r2SCAN+rVV10 predicts that Hf₂FePtSb₂ in I4̄2d (+1.2% (001) biaxial strain) has a volume of 20.0 Å³ per atom. PET-OMat-S+D3(BJ) (machine-learned potential) gives C₄H₄Cl₂HgN₂O in P2₁/c (pressure: 1.5 GPa) a volume of 12.3 Å³ per atom. As measured, C4H4Cl2HgN2O (P21/c) at ambient pressure has a volume of 13.60 Å³/atom (295 K, diffraction).